Computed values

Task: estimate the r2SCAN result for Al5AsP4 (I-4) (-3% biaxial strain parallel to (001)).
Answer: volume 20 Å³/atom

Q: What does PBEsol give for CaMgSe8Te2 (I-4) (external pressure of 4 GPa)?
A: The volume is 24 Å³/atom.

Task: estimate the PBE+D3(BJ) result for ReS8Ta2W (Pmm2).
Answer: volume 18 Å³/atom

Q: What does PET-OMat-S (machine-learned potential) give for TaW3C2 (P63/mmc) (-1.5% biaxial strain in the (10-10) plane)?
A: The volume is 13 Å³/atom.

Q: What does PBE give for Al5CuW2 (P4/mmm) (uniaxial [100] strain of +0.8%)?
A: The volume is 15 Å³/atom.

Task: estimate the CHGNet 0.3.0 (machine-learned potential) result for bismuth scandate (Pnma).
Answer: volume 13 Å³/atom
Experimentally, BiScO3 (C2) has a volume of 13.73 Å³/atom (diffraction).

Q: What does PBE give for double perovskite strontium magnesium tungstate (I4/m) (-3% biaxial strain parallel to (001))?
A: The volume is 12 Å³/atom.

Q: What does MACE-MPA-0 (machine-learned potential) give for berlinite (aluminum phosphate)?
A: The volume is 14 Å³/atom.
Experimentally, it has a volume of 12.89 Å³/atom (diffraction).

Task: estimate the rigid-ion Morse (force field) result for h-magnesium oxide (starting from the P63/mmc structure).
Answer: volume 11 Å³/atom
When MgO (Fm-3m) is measured, the volume is 9.34 Å³/atom (diffraction).

Q: What does MACE-MPA-0+D3(BJ) (machine-learned potential) give for CdZn3O4 (P-43m)?
A: The volume is 13 Å³/atom.

Q: What does PET-OMat-S (machine-learned potential) give for C2SiTa (P3m1) (-0.5% biaxial strain parallel to (0001))?
A: The volume is 12 Å³/atom.

Task: estimate the r2SCAN result for CoNi2B3 (C2/m) (at 3 GPa).
Answer: volume 8 Å³/atom

Task: estimate the MEAM (force field) result for Fe5Ni (R-3m) (+0.8% biaxial strain parallel to (11-20)).
Answer: volume 14 Å³/atom

Task: estimate the PBEsol result for cubic strontium titanate (Pm-3m) (external pressure of 10 GPa).
Answer: volume 11 Å³/atom
Experimentally, SrTiO3 (Pm-3m) at ambient pressure has a volume of 11.85 Å³/atom (diffraction).

Task: estimate the PBE+D3(BJ) result for Al4SSe2Te (P3m1).
Answer: volume 25 Å³/atom

Q: What does rev-vdW-DF2 give for orthorhombic silver(II) fluoride?
A: The volume is 14 Å³/atom.
Experiment gives AgF2 (Pbca) a volume of 13.59 Å³/atom (diffraction).

Q: What does MACE-MPA-0 (machine-learned potential) give for AsNi2P (Amm2)?
A: The volume is 14 Å³/atom.

Q: What does GFN1-xTB (tight binding) give for pilsenite (Bi4Te3) (+3% biaxial strain parallel to (0001))?
A: The volume is 32 Å³/atom.
Experimentally, unstrained Bi4Te3 (R-3m) has a volume of 34.22 Å³/atom (diffraction).

Q: What does PBEsol give for iron (Im-3m)?
A: The volume is 11 Å³/atom.
Measurements on it find a volume of 11.73 Å³/atom (diffraction).

Task: estimate the r2SCAN result for Ba2TaRuO6 (P4/mmm) (-3% uniaxial strain along [100]).
Answer: volume 13 Å³/atom

Task: estimate the PET-MAD-S 1.6 (machine-learned potential) result for VW3CN3 (P3m1).
Answer: volume 10 Å³/atom

Q: What does PBE+D3(BJ) give for WMoS2Se2 (P-6m2)?
A: The volume is 19 Å³/atom.

Task: estimate the MACE-MPA-0+D3(BJ) (machine-learned potential) result for BBa2Cl17Zr6 (I4/m) (external pressure of 1 GPa).
Answer: volume 24 Å³/atom
In the lab, BBa2Cl17Zr6 (I4/m) at ambient pressure shows a volume of 25.01 Å³/atom (diffraction).

Task: estimate the PET-MAD-S 1.6 (machine-learned potential) result for C5Hf6 (C2/m) (+0.8% biaxial strain parallel to (001)).
Answer: volume 14 Å³/atom

Task: estimate the r2SCAN result for N3NbTaTi (C2/m).
Answer: volume 10 Å³/atom

Q: What does PBEsol give for B2Co2FeNi (Cm)?
A: The volume is 8 Å³/atom.

Task: estimate the SevenNet-l3i5 (machine-learned potential) result for Ni2PdPt (C2/m) (uniaxial [100] strain of -1%).
Answer: volume 13 Å³/atom

Task: estimate the PET-OMat-S (machine-learned potential) result for Co6Fe6NiPt (P4mm) (-0.5% biaxial strain parallel to (100)).
Answer: volume 12 Å³/atom

Task: estimate the PBEsol result for vacancy-ordered double perovskite Cs2SnCl6 (Fm-3m) (at 1 GPa).
Answer: volume 29 Å³/atom
When Cs2SnCl6 (Fm-3m) at ambient pressure is measured, the volume is 30.77 Å³/atom (diffraction).

Q: What does MACE-MPA-0 (machine-learned potential) give for SSn2Te (R-3m)?
A: The volume is 29 Å³/atom.

Task: estimate the MACE-MPA-0 (machine-learned potential) result for CoGePt5Si2 (Pm) (-1% biaxial strain parallel to (001)).
Answer: volume 14 Å³/atom

Task: estimate the PBE result for InGa3O6 (Cm) (+0.8% uniaxial strain along [001]).
Answer: volume 12 Å³/atom